Calculated properties

Task: estimate the r2SCAN+SOC result for AgTlTe (Cmcm) (remark: doubtful: it includes the strain energy of another functional's geometry).
Answer: formation enthalpy -0.21 eV per atom
In the lab, AgTlTe (Pnma) shows a formation enthalpy of -63.59 kJ/mol (298 K, EMF).

Q: What does rev-vdW-DF2 give for orthorhombic Ca₂Sr₂RbCs₃As₄ (Fmm2, #42)?
A: The formation enthalpy is -0.86 eV per atom.

Q: What does r2SCAN give for orthorhombic barium zinc oxide Ba₂ZnO₃ (Immm, #71)?
A: The formation enthalpy is -2.11 eV per atom.

Q: What does HSE06 give for tetragonal intermetallic Ba₂Ag (I4/mcm, #140)?
A: The formation enthalpy is -0.14 eV per atom.

Q: What does PET-MAD-S 1.6 (machine-learned potential) give for tetragonal GePbS₄ (I4̄, #82)?
A: The formation enthalpy is -0.26 eV per atom.

Task: estimate the HSE06 result for rhombohedral Sn₂C₃Si₃ (R3m, #160).
Answer: formation enthalpy 1.24 eV per atom

Task: estimate the HSE06 result for tetragonal Mo₂SrSi₂C (P4/mmm, #123).
Answer: formation enthalpy -0.28 eV per atom

Task: estimate the r2SCAN result for SrTiSb (I4/mmm) (remark: doubtful: a missing or small moment may come from starting with too little spin, or none).
Answer: formation enthalpy -0.68 eV per atom

Task: estimate the r2SCAN result for trigonal potassium barium oxide K₂BaO₂ (P3̄m1, #164).
Answer: formation enthalpy -1.80 eV per atom

Task: estimate the MACE-MPA-0 (machine-learned potential) result for tetragonal beryllium zinc tin arsenide BeZnSn₂As₄ (I4̄, #82).
Answer: formation enthalpy -0.19 eV per atom

Task: estimate the PBEsol result for triclinic cadmium magnesium zinc telluride Cd₂Mg₃ZnTe₆ (P1, #1).
Answer: formation enthalpy -0.60 eV per atom

Task: estimate the r2SCAN+D3(BJ)-ATM result for YScPdCu (F-43m).
Answer: formation enthalpy -0.56 eV per atom

Q: What does LDA give for cubic intermetallic Sr₄Zn (Pm3̄m, #221)?
A: The formation enthalpy is 0.02 eV per atom.

Q: What does PET-OMat-S (machine-learned potential) give for rhombohedral Zn₃Cd₂Se₃Te₂ (R3m, #160)?
A: The formation enthalpy is -0.55 eV per atom.

Task: estimate the optB86b-vdW result for Po3SeS5 (P1) (remark: doubtful: it includes the strain energy of another functional's geometry).
Answer: formation enthalpy -0.09 eV per atom

Task: estimate the WC result for tetragonal intermetallic Ru₂CuAl₃ (P4/mmm, #123).
Answer: formation enthalpy -0.56 eV per atom

Q: What does AM05 give for Pt5Ni (P4/mmm)?
A: The formation enthalpy is -0.03 eV per atom.

Task: estimate the rVV10 result for monoclinic tin molybdenum selenide SnMoSe₄ (Cm, #8).
Answer: formation enthalpy -0.23 eV per atom

Q: What does optB88-vdW give for monoclinic strontium lanthanum tantalum oxide Sr₂LaTaO₆ (C2/m, #12)?
A: The formation enthalpy is -3.51 eV per atom.

Task: estimate the r2SCAN+SOC result for HfTiCu (P4/nmm).
Answer: formation enthalpy -0.13 eV per atom

Task: estimate the optB88-vdW result for tetragonal CdCu₂SiSe₄ (I4̄2m, #121).
Answer: formation enthalpy -0.37 eV per atom

Task: estimate the r2SCAN result for tetragonal indium gallium arsenide InGa₂As₃ (I4̄m2, #119).
Answer: formation enthalpy -0.42 eV per atom

Q: What does MACE-MPA-0 (machine-learned potential) give for monoclinic osmium selenide Os₂Se₅ (C2/m, #12)?
A: The formation enthalpy is 0.15 eV per atom.

Q: What does PET-OMAD-S (machine-learned potential) give for In2Ga2P3Bi (Cmm2)?
A: The formation enthalpy is -0.12 eV per atom.

Q: What does r2SCAN give for tetragonal InCu₂BS₄ (I4̄, #82)?
A: The formation enthalpy is -0.54 eV per atom.

Task: estimate the LDA result for trigonal Al₂InAsSb₂ (P3m1, #156).
Answer: formation enthalpy -0.19 eV per atom

Task: estimate the PBEsol result for Ba4Sr2Te5S (Cm).
Answer: formation enthalpy -1.82 eV per atom

Q: What does r2SCAN+SOC give for tetragonal intermetallic Ti₄PtAg (P4/mmm, #123)?
A: The formation enthalpy is -0.39 eV per atom.

Q: What does BLYP give for tetragonal intermetallic MgZrZn (P4/nmm, #129)?
A: The formation enthalpy is -0.18 eV per atom.

Q: What does HSE06 give for cubic magnesium indium nitride Mg₆In₂N (Fm3̄m, #225) (remark: doubtful: it includes the strain energy of another functional's geometry)?
A: The formation enthalpy is -0.26 eV per atom.

Q: What does LDA give for monoclinic calcium silver gallium telluride CaAgGaTe₃ (Cm, #8)?
A: The formation enthalpy is -0.57 eV per atom.

Q: What does HSE06 give for rhombohedral Al₄HgAs₄Se (R3m, #160)?
A: The formation enthalpy is -0.57 eV per atom.